Crystal	Space group	Functional	G-modulus [GPa]	Young's modulus E [GPa]	expt.
Zr8AgAl2Pb4N4	Pm	PBEsol	42	110	-
RuTa₂O₆	P4₂/mnm	r2SCAN	92	244	-
CoRh2S4	C2/m	r2SCAN+rVV10	88	223	-
UCr₄C₄	I4/m	PBEsol	135	342	-
Bi₂Ge₂S₅	P3̄m1	r2SCAN+rVV10	27	67	-
PdSn₂	P4/mbm	r2SCAN	29	80	-
Sc₂GeS	P4/nmm	r2SCAN	46	116	-
Na₇Ba₄CaMg₄SiO₄(PO₄)₇	P1	r2SCAN	52	130	-
alpha-yttrium disilicate	-	r2SCAN	56	148	Y2Si2O7 (C2/m): shear modulus = 65 GPa; Y2Si2O7 (beta (type C), C2/m): Young's modulus = 188 GPa (ceramic, 300 K, nanoindentation)
Fe3As2	C2/m	r2SCAN	57	144	-
KCu3Se2	P-3m1	r2SCAN	12	30	-
barium orthotitanate (Ba₂TiO₄)	P2₁/c	PBEsol	31	82	-
V2FePd3	P4/mmm	r2SCAN	53	139	-
Ir₄Si₉	I4/m	r2SCAN	33	94	-
PbHfO3	R3c	r2SCAN	66	161	-
Cs₂GeTeSe₂	C2/m	r2SCAN+rVV10	6	16	-
HfW₄Te₈	F4̄3m	r2SCAN+rVV10	30	79	-
Lu₃Bi(BO₃)₄	R3	r2SCAN	44	116	-
Bi2SbSe4	C2/m	r2SCAN+rVV10	10	27	-
La₂MgO₂	I4/mmm	r2SCAN	26	66	-
KCr24S36	P-3m1	r2SCAN	16	40	-
MgTi₃N	Pm3̄m	r2SCAN	86	216	-
Sc₅Zr₄N₁₀	C2/m	r2SCAN+rVV10	154	374	-
titanyl nitrate (TiO(NO₃)₂)	Cmc2₁	r2SCAN+U+rVV10	10	27	-
Rb₁₅Ga(BF₄)Br₁₅	R3m	r2SCAN+rVV10	7	19	-
PdAg₄Au₇	P3̄m1	r2SCAN	29	80	-
Nb12WC13	R-3	r2SCAN	211	518	-
CsRb(SH)(SeH)	P2/c	r2SCAN+rVV10	11	27	-
RbBaBiF6	Cc	r2SCAN+U	19	49	-
La2O2Te	I4/mmm	r2SCAN+rVV10	38	99	-
CsGdOs₄Si₄	P4/mmm	r2SCAN	39	98	-
Cu5O4(O2)	P-1	r2SCAN+U+rVV10	53	141	-